When cubic perovskite cesium cadmium fluoride (Pm-3m) is calculated with HSE06@PBE, the theoretical E_g is 5.31 eV.
When tetragonal barium triselenide (BaSe3) (P-421m) (biaxial ε_∥ = +0.75%, (001) plane) is calculated with vdW-DF-cx, the theoretical E_g is 0.95 eV. As measured, unstrained BaSe3 (P-421m) has a band gap of 1.6 eV (powder, optical absorption edge).
When 3C-SiC (F-43m) (+2% biaxial strain in the (111) plane) is calculated with HSE06 hybrid DFT, the theoretical E_g is 2.14 eV. Experimentally, unstrained SiC (3C, F-43m) has a band gap of 2.42 eV (indirect, cryogenic temperature).
When monoclinic scandium yttrium gallium nitride (Sc2YGa3N6) (Cm) is calculated with PBE0+D3(BJ), the theoretical E_g is 2.68 eV.